U2V2O11 (P21/c): theory against experiment

### Volume
| source | value | notes |
|---|---|---|
| HSE | 16.94 Å³/atom | calculated |
| r²SCAN | 16.11 Å³/atom | calculated |
| lab | 15.70 Å³/atom | diffraction |